{"compound": "TaSnSe2", "space_group": "P-6m2", "system": "-2.25% uniaxial strain along [1-100], other dimensions held", "method": "PBEsol", "electronic density of states near the Fermi level (within about 0.2 eV) [states/eV per atom]": 0.386, "mean Fermi speed [10⁵ m/s]": 5.156, "E(ε) − E(0) [meV/atom]": 5.274, "longitudinal stress in uniaxial tension (+) or compression (−) [GPa]": -3.380}
{"compound": "LaAuSTe", "space_group": "R-3m", "method": "rVV10", "electronic density of states near the Fermi level (within about 0.2 eV) [states/eV per atom]": 0.029, "isotropic shear modulus μ (Hill approximation) [GPa]": 10.03, "isotropic Young's modulus in the Voigt–Reuss–Hill (VRH) scheme [GPa]": 28.06, "single-crystal elastic constant C11 [GPa]": 85.42, "single-crystal elastic constant C12 [GPa]": 60.02, "single-crystal elastic constant C13 [GPa]": 31.58}
{"compound": "ZnAuY2", "space_group": "Pm", "method": "r2SCAN", "electronic density of states near the Fermi level (within about 0.2 eV) [states/eV per atom]": 0.681, "mean Fermi speed [10⁵ m/s]": 3.251, "intraband plasma frequency ωp (isotropic average) [eV]": 3.250, "direction-averaged resistivity scaling figure of merit (ρ0λ) [10⁻¹⁶ Ω m²]": 18.88}
{"compound": "Ir4Cu3Ge2", "space_group": "P-3m1", "system": "using the Cu3Co4Ge2 cell parameters", "method": "r²SCAN+rVV10", "electronic density of states near the Fermi level (within about 0.2 eV) [states/eV per atom]": 0.440}
{"compound": "Hg3Pt2Sr", "space_group": "P6/mmm", "system": "using the SrPt2Zn3 cell parameters", "method": "HSE06", "electronic density of states near the Fermi level (within about 0.2 eV) [states/eV per atom]": 0.347}
{"compound": "Ni5Ta", "space_group": "Cmmm", "system": "biaxial ε∥ = -0.75%, (001) plane", "method": "AM05", "electronic density of states near the Fermi level (within about 0.2 eV) [states/eV per atom]": 0.791}
{"compound": "Sr2MnO3", "space_group": "Immm", "system": "on the lattice of Sr2CuO3", "method": "HSE06", "electronic density of states near the Fermi level (within about 0.2 eV) [states/eV per atom]": 0.078, "spin polarization near the Fermi level [%]": -3.27, "maximum atom-resolved spin moment [μB]": 3.444}
{"compound": "V2TaN", "space_group": "C2/m", "method": "HSE06", "electronic density of states near the Fermi level (within about 0.2 eV) [states/eV per atom]": 0.349, "mean Fermi speed [10⁵ m/s]": 4.183, "isotropic shear modulus μ (Hill approximation) [GPa]": 120.6, "isotropic Young's modulus in the Voigt–Reuss–Hill (VRH) scheme [GPa]": 314.2, "Poisson's ratio (Voigt–Reuss–Hill average)": 0.303, "longitudinal sound speed in the polycrystalline material [km/s]": 6.488}
{"compound": "Al3Rh2", "space_group": "I4/mmm", "method": "HSE06", "electronic density of states near the Fermi level (within about 0.2 eV) [states/eV per atom]": 0.456}
{"compound": "In2Cu3Ti", "space_group": "P4/mmm", "method": "optB86b-vdW", "electronic density of states near the Fermi level (within about 0.2 eV) [states/eV per atom]": 0.422, "spin polarization near the Fermi level [%]": 10.60, "maximum atom-resolved spin moment [μB]": 0.526}
{"compound": "Ta3W", "space_group": "Cmcm", "system": "on the lattice of V3W", "method": "HSE06", "remark": "doubtful: this method may have relaxed the cell to another structure than the given one", "electronic density of states near the Fermi level (within about 0.2 eV) [states/eV per atom]": 0.554}
{"compound": "TiN", "space_group": "F-43m", "method": "HSE06", "electronic density of states near the Fermi level (within about 0.2 eV) [states/eV per atom]": 0.282, "mean Fermi speed [10⁵ m/s]": 7.385}
{"compound": "In3Rh2", "space_group": "P-3m1", "system": "-1.6% strain applied along the [0001] axis", "method": "HSE06", "electronic density of states near the Fermi level (within about 0.2 eV) [states/eV per atom]": 0.533, "E(ε) − E(0) [meV/atom]": 3.110, "longitudinal stress in uniaxial tension (+) or compression (−) [GPa]": -3.076}
{"compound": "1T-MnSe2", "space_group": "P-3m1", "system": "(0001)-plane biaxial strain: +2.25%, cell clamped out of plane", "measured": "unstrained MnSe2 (pyrite, Pa-3): ordered moment 5 μB (for Mn)", "method": "LDA", "electronic density of states near the Fermi level (within about 0.2 eV) [states/eV per atom]": 0.665, "mean Fermi speed [10⁵ m/s]": 2.242, "spin polarization near the Fermi level [%]": -44.84, "maximum atom-resolved spin moment [μB]": 2.907}
{"compound": "Ni5Zr", "space_group": "Cmmm", "system": "+0.8% strain applied along the [010] axis", "method": "HSE06", "electronic density of states near the Fermi level (within about 0.2 eV) [states/eV per atom]": 0.385, "E(ε) − E(0) [meV/atom]": 0.322, "longitudinal stress in uniaxial tension (+) or compression (−) [GPa]": 1.092}
{"compound": "BaPt3Ni2", "space_group": "P6/mmm", "method": "OFR2", "electronic density of states near the Fermi level (within about 0.2 eV) [states/eV per atom]": 0.839}
{"compound": "SnAu2Mg", "space_group": "Fm-3m", "method": "mBEEF", "electronic density of states near the Fermi level (within about 0.2 eV) [states/eV per atom]": 0.254, "mean Fermi speed [10⁵ m/s]": 11.76}
{"compound": "Al3CuRh2W2", "space_group": "P4mm", "method": "vdW-DF-cx", "electronic density of states near the Fermi level (within about 0.2 eV) [states/eV per atom]": 0.523}
{"compound": "L12 Fe3Ge", "system": "biaxial ε∥ = +1.6%, (001) plane", "measured": "unstrained Fe3Ge (Pm-3m): ordered moment 2.2 μB (for Fe, magnetization and Mossbauer spectroscopy)", "method": "r2SCAN", "electronic density of states near the Fermi level (within about 0.2 eV) [states/eV per atom]": 0.390, "mean Fermi speed [10⁵ m/s]": 5.290, "spin polarization near the Fermi level [%]": 6.52, "maximum atom-resolved spin moment [μB]": 2.769, "E(ε) − E(0) [meV/atom]": 3.232, "average of the two in-plane principal stresses (tension taken as positive) [GPa]": 2.533}
{"compound": "HgLiNaF6", "space_group": "P312", "method": "HSE06", "electronic density of states near the Fermi level (within about 0.2 eV) [states/eV per atom]": 0.994}
{"compound": "ScZrP", "space_group": "P4/nmm", "system": "on the lattice of ScTiP", "method": "HSEsol+SOC", "electronic density of states near the Fermi level (within about 0.2 eV) [states/eV per atom]": 0.594}
{"compound": "PtCoSi4", "space_group": "P4/mmm", "system": "P = 6 GPa", "method": "r2SCAN", "electronic density of states near the Fermi level (within about 0.2 eV) [states/eV per atom]": 0.207, "intraband plasma frequency ωp (isotropic average) [eV]": 5.157, "in-plane Drude plasma frequency [eV]": 5.350, "ħω_p,c [eV]": 4.747, "direction-averaged resistivity scaling figure of merit (ρ0λ) [10⁻¹⁶ Ω m²]": 16.39, "in-plane ρ0 × λ (⊥ c) [10⁻¹⁶ Ω m²]": 15.86}
{"compound": "SnInCu2Sb2", "space_group": "R3m", "system": "using the Au2InSnSb2 cell parameters", "method": "HISS", "remark": "doubtful: it relaxed to a cell whose proportions differ from the given one's by over 8%", "electronic density of states near the Fermi level (within about 0.2 eV) [states/eV per atom]": 0.377}
{"compound": "Cu4NiCa", "space_group": "P-6m2", "method": "PBEsol", "electronic density of states near the Fermi level (within about 0.2 eV) [states/eV per atom]": 0.361, "isotropic shear modulus μ (Hill approximation) [GPa]": 55.69, "isotropic Young's modulus in the Voigt–Reuss–Hill (VRH) scheme [GPa]": 144.0, "single-crystal elastic constant C11 [GPa]": 174.4, "single-crystal elastic constant C12 [GPa]": 73.95, "single-crystal elastic constant C13 [GPa]": 81.62}
{"compound": "Pt3Hf2", "space_group": "I4/mmm", "method": "HSE06", "electronic density of states near the Fermi level (within about 0.2 eV) [states/eV per atom]": 0.325}
{"compound": "In3Ni2Sr", "space_group": "P6/mmm", "method": "HSE06", "electronic density of states near the Fermi level (within about 0.2 eV) [states/eV per atom]": 0.490}
{"compound": "RuCu2Ag", "space_group": "P3m1", "method": "PBEsol", "electronic density of states near the Fermi level (within about 0.2 eV) [states/eV per atom]": 0.820, "mean Fermi speed [10⁵ m/s]": 4.191, "isotropic shear modulus μ (Hill approximation) [GPa]": 58.79, "isotropic Young's modulus in the Voigt–Reuss–Hill (VRH) scheme [GPa]": 159.4, "single-crystal elastic constant C11 [GPa]": 293.9, "single-crystal elastic constant C12 [GPa]": 182.0}
{"compound": "AuSrSb", "space_group": "P-6m2", "system": "-0.8% strain applied along the [11-20] axis", "method": "PBEsol", "electronic density of states near the Fermi level (within about 0.2 eV) [states/eV per atom]": 0.210, "E(ε) − E(0) [meV/atom]": 0.628, "longitudinal stress in uniaxial tension (+) or compression (−) [GPa]": -0.779}
{"compound": "CuZn2Mg3", "space_group": "Cmmm", "system": "using the Mg3Au2Cu cell parameters", "method": "v2-sregTM", "electronic density of states near the Fermi level (within about 0.2 eV) [states/eV per atom]": 0.298}
{"compound": "AlCuAg2", "space_group": "Pmmm", "method": "PBEsol", "electronic density of states near the Fermi level (within about 0.2 eV) [states/eV per atom]": 0.277, "mean Fermi speed [10⁵ m/s]": 11.09, "isotropic shear modulus μ (Hill approximation) [GPa]": 31.83, "isotropic Young's modulus in the Voigt–Reuss–Hill (VRH) scheme [GPa]": 88.01, "Poisson's ratio (Voigt–Reuss–Hill average)": 0.382, "longitudinal sound speed in the polycrystalline material [km/s]": 4.424}
{"compound": "RuMn2Ti2", "space_group": "R-3m", "method": "LDA (VWN)", "electronic density of states near the Fermi level (within about 0.2 eV) [states/eV per atom]": 1.298, "spin polarization near the Fermi level [%]": -19.40, "maximum atom-resolved spin moment [μB]": 2.550}
{"compound": "Al5Rh4Ru", "space_group": "P4/mmm", "system": "using the RuCo4Al5 cell parameters", "method": "PBEsol", "electronic density of states near the Fermi level (within about 0.2 eV) [states/eV per atom]": 0.203}